First-principles data

PBE run on niobium phosphide (space group I4_1md), ε_biax = +1.5% in the (110) plane (remark: without LO-TO splitting) finished: top optical phonon = 370 cm-1; vs experimental value: unstrained NbP (non-centrosymmetric body-centred tetragonal (NbAs type), I41md): highest zone-centre phonon = 389.2 cm⁻¹ (single crystal, 300 K, polarized micro-Raman)
PBE run on Cs2ZnS2 (space group Ibam), ε_biax = +3% in the (001) plane finished: volume = 34.8 Å³/atom
r2SCAN run on CaPbZr2O6 (space group P4/mmm) finished: volume = 14.1 Å³/atom
PBE run on TiYO3 (space group P3m1) finished: density of states within about 0.2 eV of the Fermi level = 0.393 states/eV per atom, spin polarisation near the Fermi level = 89.45 %, largest spin moment on one atom = 0.883 μB; vs experimental value: TiYO3 (Pnma): ordered moment = 0.77 μB (powder, for Ti, low temperature, neutron diffraction)